Compound	Symmetry	Case	Functional	Atomic volume [Å3/atom]	measured
TaMoS4	P-6m2	-	PBE+D3(BJ)	18	-
RbYCdN2	#115	-	PET-MAD-S 1.6 (machine-learned potential)	24	-
ordered Zr0.5Ti0.5Si2	#22	+0.8% equibiaxial strain in (010)	optB86b-vdW	16	-
Rh3Si2	#164	-3% equibiaxial strain in (10-10)	MACE-MPA-0 (machine-learned potential)	14	-
TaPtS4	#10	at 3 GPa	DFT (LDA)	18	-
LaMn2Li3	P6/mmm	-1.2% uniaxial strain along [1-100]	DFT-PBEsol	19	-
ordered LiCl0.8Br0.2	#139	at 12 GPa	PET-OMAD-S (machine-learned potential)	14	-
Cd2Sb2O7	#227	-	DFT-PBE	13	-
Mg3CdO4	Pm-3m	-0.5% biaxial strain in the (111) plane	AM05	11	-
hcp Cu	#194	-	DFT (LDA)	11	Cu (Fm-3m): volume = 11.60 Å³/atom (diffraction)
PtPb4	#125	-0.75% equibiaxial strain in (100)	DFT-PBEsol	26	unstrained PtPb4 (P4/nbm): volume = 26.55 Å³/atom (diffraction)
ordered ReSe0.75Te1.25	#6	-	r²SCAN+D3(BJ)	23	-
ordered Si1.5Ge0.5C	#186	-	DFT-PBEsol	13	-
Co3NiSi8	C2/m	-1.2% uniaxial strain along [001]	DFT-PBE	13	-
L21 Rh2CuSn	-	-	DFT-PBE	15	volume = 14.51 Å³/atom (diffraction)
Nb2AsP	Pc	-	PET-OMAD-S (machine-learned potential)	16	-